compound, space group, theory, enthalpy of formation [eV per atom], expt.
Pb2O3, "P2_1/c, no. 14", DFT-r2SCAN, -1.07, formation enthalpy = -491.7 kJ/mol (298 K)
ZnB12O24H10, "P2_1/c, no. 14", r2SCANh, -2.09, -
SnAu2K2S4, "P-1, no. 2", "r2SCAN+rVV10, corrected for spin-orbit coupling", -0.77, -
YCd4O10B3, "Cm, no. 8", r2SCAN+D4, -2.28, -
Al20V2La, "Fd-3m, no. 227", BEEF-vdW, -0.22, -
tetragonal InTlTe2, -, DFT-PBE, -0.37, -
CeTe3, Cmcm, LAK, -1.08, -
cubic SiB6, -, r2SCAN+rVV10, 0.51, SiB6 (phase not stated): formation enthalpy = -117 kJ/mol
K3SmGa3B12S12I, P6322, "HSE06, corrected for spin-orbit coupling", -0.91, -
orthorhombic ZnSiN2, "Pna2_1, no. 33", r2SCAN-L, -0.86, -
ZnLiPO4, "Cc, no. 9", DFT-PBE, -2.14, -
NiMn, "P4/mmm, no. 123", vdW-DF2, -0.17, -
Cu3BiS3, "P2_12_12_1, no. 19", r2SCAN+D4, -0.29, "formation enthalpy = -210 kJ/mol (at 298 K, by electromotive force measurements)"
sapphire (Al2O3), -, revPBE, -2.80, "formation enthalpy = -1669.8 kJ/mol (α, 298 K)"
rhombohedral BiFeO3, R3c, PBE+D3, -1.28, -
naquite (FeSi), -, HSEsol, -0.19, formation enthalpy = -80.33 kJ/mol (298 K)